Computed values

DFT-PBEsol predicts that ordered In₀.₅Ga₀.₅Sb₀.₅As₀.₅ (P3m1) has a lowest optical phonon at the zone centre (negative if imaginary) of 24.47 cm⁻¹.
DFT-PBEsol gives MgBiO₃ (R-3) a lowest optical phonon at the zone centre (negative if imaginary) of 97.20 cm⁻¹.
DFT (r2SCAN) predicts that ordered Cd₀.₅Zn₀.₅Te (P3m1) has a lowest optical phonon at the zone centre (negative if imaginary) of 20.44 cm⁻¹, a mean lattice thermal conductivity at 300 K of 4.054 W/(m K), a lattice thermal conductivity across the c axis at 300 K of 4.426 W/(m K) and a mean lattice thermal conductivity at 300 K with a single isotope of each element of 4.137 W/(m K). As measured, Cd0.5Zn0.5Te (alloy, F-43m) has a thermal conductivity of 2.473 W/(m K) (295 K, photopyroelectric diffusivity and effusivity).
hybrid DFT (HSE06) predicts that Ca₂Co₃Au (R-3m) has a lowest optical phonon at the zone centre (negative if imaginary) of 97.91 cm⁻¹.